Computed values

## cubic BaO3Sn [Pm-3m]
PBE results
volume: 14.7 Å³ per atom
measured: volume 13.87 Å³/atom (diffraction)

## vacancy-ordered double perovskite Cs2SnCl6 [Fm-3m]
MACE-MPA-0 (machine-learned potential) results
volume: 34.6 Å³ per atom
measured: volume 30.78 Å³/atom (diffraction)